DFT results

## Ba2ReH7 in Cm
PBEsol results
lattice constant a: 7.958 Å
lattice constant b: 8.645 Å
lattice constant c: 5.670 Å
density: 5.585 g/cm³
mean distance to the nearest neighbour: 1.890 Å
β of the conventional cell: 134.5 °

## VN2S6 in R3, no. 146, under biaxial strain of +1.5% in the (0001) plane
r2SCAN+D3(BJ) results
lattice constant a: 5.602 Å
lattice constant c: 17.56 Å
density: 2.832 g/cm³
mean distance to the nearest neighbour: 1.772 Å
shortest distance from V to its first shell of neighbours: 2.317 Å
longest distance from V to its first shell of neighbours: 2.324 Å

## Ag2CdGeSeTe3 in Cm, -1% uniaxial strain along [100]
r2SCAN results
lattice constant a: 8.690 Å
lattice constant b: 8.895 Å
lattice constant c: 7.642 Å
density: 5.851 g/cm³
mean distance to the nearest neighbour: 2.582 Å
shortest distance from Se to its first shell of neighbours: 2.408 Å

## Cr3Si-type Nb3Rh
r2SCAN results
lattice constant a: 5.145 Å
density: 9.304 g/cm³
mean distance to the nearest neighbour: 2.649 Å
shortest distance from Rh to another atom: 2.876 Å
measured: a = 5.132 Å

## Ag3H2F in Immm, no. 71, external pressure of 1.5 GPa
r2SCAN results
lattice constant a: 2.943 Å
lattice constant b: 5.098 Å
lattice constant c: 9.477 Å
density: 8.048 g/cm³
mean distance to the nearest neighbour: 2.053 Å
mean distance from the Ag site to its 6 nearest neighbours: 2.306 Å

## CdZn2SSe2 in Cm, no. 8
r2SCAN results
lattice constant a: 13.44 Å
lattice constant b: 4.020 Å
lattice constant c: 5.744 Å
density: 5.115 g/cm³
mean distance to the nearest neighbour: 2.416 Å
β of the conventional cell: 115.0 °

## chalcopyrite AIS in I-42d, no. 122
HSE06 results
lattice constant a: 5.915 Å
lattice constant c: 11.35 Å
density: 4.797 g/cm³
mean distance to the nearest neighbour: 2.502 Å
mean distance from In to its 4 nearest neighbours: 2.476 Å
measured: a = 5.82 Å (chalcopyrite, 300 K), density = 5 g/cm³ (chalcopyrite, X-ray)

## TiIrRhPt in Pmmm, +1.5% uniaxial strain along [100]
r2SCAN results
lattice constant a: 3.867 Å
lattice constant b: 3.844 Å
lattice constant c: 3.884 Å
density: 15.48 g/cm³
mean distance to the nearest neighbour: 2.726 Å
shortest distance from Pt to its first shell of neighbours: 2.726 Å

## ordered In0.5Al0.5P in C2/m, no. 12
PBEsol results
lattice constant a: 6.477 Å
lattice constant b: 3.721 Å
lattice constant c: 6.387 Å
density: 4.668 g/cm³
mean distance to the nearest neighbour: 2.577 Å
mean distance from Al to its 6 nearest neighbours: 2.532 Å

## HfNiCuAl in Imm2, no. 44
r2SCAN results
lattice constant a: 4.314 Å
lattice constant b: 4.311 Å
lattice constant c: 6.094 Å
density: 9.603 g/cm³
mean distance to the nearest neighbour: 2.639 Å
mean distance from Ni to its 8 nearest neighbours: 2.640 Å

## ordered MgS0.25Te0.75 in Cm, no. 8
r2SCAN results
remark: doubtful: two programs disagree under PBEsol
lattice constant a: 14.68 Å

## Bi2O2Te in I4/mmm, +2% uniaxial strain along [001]
r2SCAN results
lattice constant a: 3.972 Å
lattice constant c: 13.05 Å
density: 9.317 g/cm³
mean distance to the nearest neighbour: 2.566 Å
shortest distance from Bi to its first shell of neighbours: 2.342 Å
longest distance from Bi to its first shell of neighbours: 2.342 Å
measured: unstrained Bi2O2Te (tetragonal layered, I4/mmm): a = 3.98, c = 12.7 Å

## Ga2AlBN4 in P-42m, no. 111, under biaxial strain of +1.5% in the (001) plane
r2SCAN results
lattice constant a: 4.317 Å
lattice constant c: 4.190 Å
density: 4.961 g/cm³
mean distance to the nearest neighbour: 1.757 Å
shortest distance from B to its first shell of neighbours: 1.655 Å
longest distance from B to its first shell of neighbours: 1.655 Å

## SrGaB2O6 in R-3, no. 148
r2SCAN results
lattice constant a: 4.856 Å
lattice constant c: 16.64 Å
density: 4.032 g/cm³
mean distance to the nearest neighbour: 1.545 Å
mean distance from O to its nearest neighbour: 1.367 Å

## ordered MgSn0.5Si0.5N2 in I-42m, no. 121
r2SCAN results
lattice constant a: 4.511 Å
lattice constant c: 9.482 Å
density: 4.327 g/cm³
mean distance to the nearest neighbour: 1.881 Å
shortest distance from Sn to its first shell of neighbours: 2.087 Å
longest distance from Sn to its first shell of neighbours: 2.087 Å

## Cu4S3O in I-42m, at 2.5 GPa
r2SCAN results
lattice constant a: 4.579 Å
lattice constant c: 11.69 Å
density: 4.963 g/cm³
mean distance to the nearest neighbour: 2.086 Å
shortest distance from Cu to its first shell of neighbours: 2.001 Å
longest distance from Cu to its first shell of neighbours: 2.294 Å

## Mg2B in R-3m, no. 166
r2SCAN results
lattice constant a: 3.146 Å
lattice constant c: 33.19 Å
density: 2.081 g/cm³
mean distance to the nearest neighbour: 2.467 Å

## MgHg2Zn3Te6 in P3m1, no. 156, -1.2% axial strain in the [0001] direction
HSE06 results
lattice constant a: 4.487 Å
lattice constant c: 21.83 Å
density: 6.053 g/cm³
mean distance to the nearest neighbour: 2.707 Å
shortest distance from Hg to its first shell of neighbours: 2.794 Å
longest distance from Hg to its first shell of neighbours: 2.810 Å

## Sr2TeI2 in P-3m1, no. 164
HSE06+D3 results
lattice constant a: 4.757 Å
lattice constant c: 11.01 Å
density: 4.286 g/cm³
mean distance to the nearest neighbour: 3.292 Å

## Ti2Ag in I4/mmm, no. 139, -0.5% axial strain in the [001] direction
r2SCAN results
lattice constant a: 2.948 Å
lattice constant c: 11.78 Å
density: 6.602 g/cm³
mean distance to the nearest neighbour: 2.827 Å
shortest distance from Ti to its first shell of neighbours: 2.790 Å
longest distance from Ti to its first shell of neighbours: 2.948 Å
measured: unstrained Ti2Ag (MoSi2 type (C11b), I4/mmm): a = 2.96, c = 11.85 Å (converted to the accepted unit cell)

## BeZn3Se4 in P-43m
r2SCAN results
lattice constant a: 5.540 Å
density: 5.088 g/cm³
mean distance to the nearest neighbour: 2.337 Å

## chalcopyrite copper aluminum sulfide in I-42d, no. 122
HSE06 results
lattice constant a: 5.341 Å
lattice constant c: 10.48 Å
density: 3.437 g/cm³
mean distance to the nearest neighbour: 2.280 Å
mean distance from Cu to its 4 nearest neighbours: 2.335 Å
measured: a = 5.334, c = 10.444 Å, density = 3.47 g/cm³ (chalcopyrite)

## Ti2Sn in P63/mmc, no. 194, external pressure of 12 GPa
r2SCAN results
lattice constant a: 4.605 Å
lattice constant c: 5.460 Å
density: 7.101 g/cm³
mean distance to the nearest neighbour: 2.683 Å
shortest distance from Sn to its first shell of neighbours: 2.659 Å
longest distance from Sn to its first shell of neighbours: 2.989 Å
measured: Ti2Sn (P63/mmc) at ambient pressure: a = 4.653, c = 5.7 Å (diffraction)

## ordered Rb0.5Cs0.5IO3 in Pm, no. 6
HSE06 results
lattice constant a: 4.641 Å
lattice constant b: 6.591 Å
lattice constant c: 6.635 Å
density: 4.649 g/cm³
mean distance to the nearest neighbour: 2.075 Å
β of the conventional cell: 90.66 °

## Sc2CuAgSe4 in Cm, no. 8, external pressure of 3 GPa
r2SCAN results
lattice constant a: 14.55 Å
lattice constant b: 3.890 Å
lattice constant c: 6.673 Å
density: 5.654 g/cm³
mean distance to the nearest neighbour: 2.532 Å
shortest distance from Se to its first shell of neighbours: 2.439 Å

## Ba4As2HBr in R-3m, no. 166, under biaxial strain of +3% in the (0001) plane
r2SCAN results
lattice constant a: 4.900 Å
lattice constant c: 40.95 Å
density: 4.564 g/cm³
mean distance to the nearest neighbour: 3.260 Å
shortest distance from Br to its first shell of neighbours: 3.562 Å
longest distance from Br to its first shell of neighbours: 3.562 Å

## Ca3PBr3 in Pm-3m, no. 221
r2SCAN results
lattice constant a: 5.865 Å
density: 3.218 g/cm³
mean distance to the nearest neighbour: 2.933 Å

## NbMnFe in Imma, no. 74
r2SCAN results
lattice constant a: 4.675 Å
lattice constant b: 4.850 Å
lattice constant c: 6.712 Å
density: 8.891 g/cm³
mean distance to the nearest neighbour: 2.491 Å

## Ca2MgAsSb in Cmc21
r2SCAN results
lattice constant a: 4.407 Å
lattice constant b: 16.54 Å
lattice constant c: 7.670 Å
density: 3.578 g/cm³
mean distance to the nearest neighbour: 2.818 Å

## CaSn2Se3 in I4/mmm, no. 139
PBEsol results
lattice constant a: 4.191 Å
lattice constant c: 17.88 Å
density: 5.439 g/cm³
mean distance to the nearest neighbour: 2.952 Å
mean distance from Se to its 6 nearest neighbours: 2.969 Å

## Ta6AlGe in Pm-3, no. 200
r2SCAN results
lattice constant a: 5.163 Å
density: 14.30 g/cm³
mean distance to the nearest neighbour: 2.649 Å

## zinc-blende aluminium phosphide in F-43m, no. 216
r2SCAN results
lattice constant a: 5.472 Å
density: 2.349 g/cm³
mean distance to the nearest neighbour: 2.370 Å
shortest distance from Al to its first shell of neighbours: 2.370 Å
longest distance from Al to its first shell of neighbours: 2.370 Å
measured: a = 5.467 Å, density = 2.42 g/cm³